Simulation summary

MnCoPt3Pd3 in P-4m2 was studied in revTPSS, where its density of states within about 0.2 eV of the Fermi energy equals 0.989 states/eV per atom, its spin polarisation in the vicinity of the Fermi level equals -10.17 % and its highest spin moment of any atom equals 3.841 μB.
Within DFT-r2SCAN, HgMg₃S₂Se₂ in P3m1, trigonal (-2% isotropic strain within the (112̄0) plane) is found to have a calculated band gap of 1.49 eV.
Hf₂Si₆C₅Ge₃ in P3m1, trigonal was studied in DFT (LDA), where its density of states within about 0.4 eV of the Fermi energy equals 0.236 states/eV per atom.
VCSi in Fdd2, orthorhombic (1.5 GPa) was studied in DFT-PBE, where its volume per atom equals 10.4 Å³/atom.
LiNiO₆Br in P312, trigonal was studied in PW91, where its calculated band gap equals 0.98 eV.
Sc₂InGaO₆ in R3, rhombohedral (+1% isotropic strain within the (0001) plane) was studied in PW91, where its electron band mass equals 0.43 m_0.
A 2D slab of ordered GaSe₀.₅S₀.₅ (strained +4% along both in-plane axes) was studied in vdW-DF-cx (remark: doubtful), where its ionisation energy equals 5.85 eV.
KLaNb₂O₆ in P4/mmm, tetragonal (+1.8% [001]/[100] shear strain) was studied in r²SCAN+SOC, where its density of states within about 0.2 eV of the Fermi energy equals 0.287 states/eV per atom.
CuZn in R3̄m, rhombohedral (+2.25% isotropic strain within the (0001) plane) was studied in MACE-MPA-0 (machine-learned potential), where its E_strain equals 7.198 meV/atom and its average in-plane normal stress (+ tensile, − compressive) equals 3.706 GPa.
KNaNiF₄ in I4mm, tetragonal was studied in DFT-PBEsol, where its magnetic moment equals 0.00 μB/atom.
Experimentally, unstrained NaTa3O8 (Ibam) has a volume of 11.05 Å³/atom (diffraction). Within DFT-PBEsol, NaTa3O8 in Pmmn (+2.4% uniaxial strain along [010]) is found to have a volume per atom of 14.4 Å³/atom.
ScIn₂AlO₆ in R3, rhombohedral (under uniaxial strain of +2% in the [0001] direction) was studied in RPBE, where its calculated lowest direct band-gap energy E_dir equals 2.756 eV.
Pb2LaTaO6 in Pmm2 was studied in DFT-PBE (remark: doubtful: it includes the strain energy of another functional's geometry), where its formation energy equals -2.22 eV/atom.
beta-FeSe in P4/nmm, tetragonal was studied in rVV10 (remark: not the ground state; doubtful), where its density of states within about 0.2 eV of the Fermi energy equals 0.795 states/eV per atom and its average v_F equals 2.382 10⁵ m/s.
Within rigid-ion Morse (force field), Zr₂GeSiO₈ in P4̄m2, tetragonal ((100) in-plane biaxial strain of +3%, no out-of-plane cell relaxation) is found to have an E_strain of 30.09 meV/atom and an average in-plane normal stress (+ tensile, − compressive) of 5.943 GPa.
Measurements on CoPt (P4/mmm) find a density of 15.5 g/cm³ (permanent magnet grade). Within DFT-PBE, L11 CoPt is found to have a D_calc of 15.50 g/cm3, an avg. NN distance r_NN of 2.659 Å, a length of lattice vector a of 2.701 Å, a c of 12.92 Å and a ⟨d_NN⟩ (Co site, 12-fold coordination) of 2.680 Å.